First-principles data

BiCsLi$_{2}$ (Pmmn) by SevenNet-0 (machine-learned potential) → average volume per atom 33 Å³/atom
Y$_{2}$O$_{2}$S (diyttrium dioxide sulfide) (C2/c), fixed Bi$_{2}$O$_{2}$S cell by r2SCAN → lowest optical phonon frequency at Γ (imaginary shown as negative) -26.86 cm^-1, mean electronic dielectric constant ε$_{∞}$ 4.841, isotropically averaged refractive index n(λ → ∞) 2.200 [measured: unstrained Y2O2S (P-3m1): refractive index 2.15]
B19 TiAu (Pmma) by r²SCAN+SOC → total magnetic moment per atom 0.6 Bohr magnetons per atom
HfN$_{4}$TaZr$_{2}$ (P2/m) by PET-OMat-S (machine-learned potential) → lowest optical phonon frequency at Γ (imaginary shown as negative) 80.70 cm^-1
Co$_{4}$CuNb (F-43m) by r2SCAN → electronic DOS in a window of about ±0.2 eV centered on the Fermi energy 1.039 states/eV per atom, spin polarization near the Fermi level -54.48 %, highest spin magnetic moment among all atomic sites 1.697 Bohr magnetons
half-Heusler LuNiSb (F-43m) by r2SCAN → average volume per atom 20 Å³/atom [measured: volume 20.04 Å³/atom (diffraction)]
C40 chromium disilicide (P6$_{2}$22), under 5 GPa pressure by LC-ωPBE → calculated VBM–CBM gap 5.9 eV [measured: CrSi2 (P6222) at ambient pressure: band gap 0.35 eV]
S$_{2}$Te$_{2}$TiW (P-6m2) by rVV10 → highest spin magnetic moment among all atomic sites 0.182 Bohr magnetons
Br$_{6}$CsSb (R-3), fixed CsSbCl$_{6}$ cell by HISS → calculated VBM–CBM gap 2.7 eV
Mg2BeHg3Te6 (P3m1) by PET-OMat-S (machine-learned potential) → lowest optical phonon frequency at Γ (imaginary shown as negative) 16.82 cm^-1, directionally averaged lattice thermal conductivity κ$_{L}$ at room temperature 0.737 W/m·K, lattice thermal conductivity perpendicular to the c axis at room temperature 0.829 W/m·K, lattice contribution to the c-axis thermal conductivity at room temperature 0.553 W/m·K, directionally averaged lattice thermal conductivity at room temperature without isotope scattering 0.742 W/m·K
SnW (P6/mmm) by PBEsol → E$_{form}$ 0.3 eV/atom
CsCuI$_{2}$ (P4/nmm) by PET-MAD-S 1.6 (machine-learned potential) → average volume per atom 38 Å³/atom
Ge$_{2}$Pb$_{3}$S$_{3}$Se$_{2}$ (R3m) by r²SCANh+SOC (remark: doubtful: the cells may differ in a second way, such as a distortion that only some of them made, so their differences needn't come from the stated change) → calculated smallest valence-to-conduction band gap at the same k-point 0.845 eV
BiNa$_{2}$SeTe$_{3}$Y (Pm), +1% equibiaxial strain in (010) by PBEsol → ε$_{s}$ 23
BiLuScTe (P1) by PBEsol → electronic DOS in a window of about ±0.4 eV centered on the Fermi energy 0.505 states/eV per atom, Γ-point frequency of the computational cell's topmost phonon branch 197.3 cm^-1, alloy formation enthalpy from the R-3m parent compounds Sc$_{2}$BiTe and Lu$_{2}$BiTe 1.137 meV atom⁻¹
AgBa$_{4}$C$_{2}$LiO$_{10}$ (I-42m) by HSE06 → lowest optical phonon frequency at Γ (imaginary shown as negative) 30.71 cm^-1
Al$_{2}$As$_{3}$In$_{2}$Sb (R3m), +3% [1-100] uniaxial strain, lateral dimensions fixed by PBEsol → lowest optical phonon frequency at Γ (imaginary shown as negative) 30.48 cm^-1
Pd$_{2}$Si$_{4}$TaV (P4/mmm) by r2SCAN → density ρ 8.383 g/cm3, mean nearest-neighbour (NN) spacing 2.586 angstrom, lattice parameter along the a axis 4.136 angstrom, c 6.449 angstrom, mean distance d$_{avg}$ of the 14 nearest atoms from the Ta site 2.840 angstrom
AlIn$_{3}$NSb$_{3}$ (Amm2), sheared by +1.5% between the [010] and [001] axes by r2SCAN (remark: without LO-TO splitting) → highest Γ-point phonon frequency 448 cm^-1
Al$_{3}$As$_{3}$BiGa (Pmm2) by HSE06 → calculated VBM–CBM gap 1.1 eV
AgGaS$_{4}$Zn$_{2}$ (I-42m) by PBEsol → ε$_{s}$ 10
CdI3 (C2) by LDA (remark: doubtful: it relaxed to a cell whose proportions differ from the given one's by over 8%) → E$_{form}$ -0.8 eV/atom
As$_{4}$BaMg$_{4}$Sr (C2/m) by LDA → bulk modulus B$_{0}$ 54 GPa
4H-carborundum, +1% equibiaxial strain in (10-10) by Tersoff (force field) → ΔE vs. the undeformed cell 3.552 meV atom⁻¹, ⟨σ$_{∥}$⟩ (tension positive) 5.543 GPa